Computed values

trigonal BaSi2, biaxially strained by -4.5% in the (0001) plane by revPBE (remark: without LO-TO splitting) -> highest zone-center phonon 449 cm-1 [experimental value: BaSi2 (orthorhombic, Pnma): highest zone-centre phonon 486 cm⁻¹ (film, Raman microscopy)]
fcc Co by DFT (PBE) -> magnetic moment 1.61 μB/atom [experimental value: saturation moment per atom 1.7 μB (close-packed cubic)]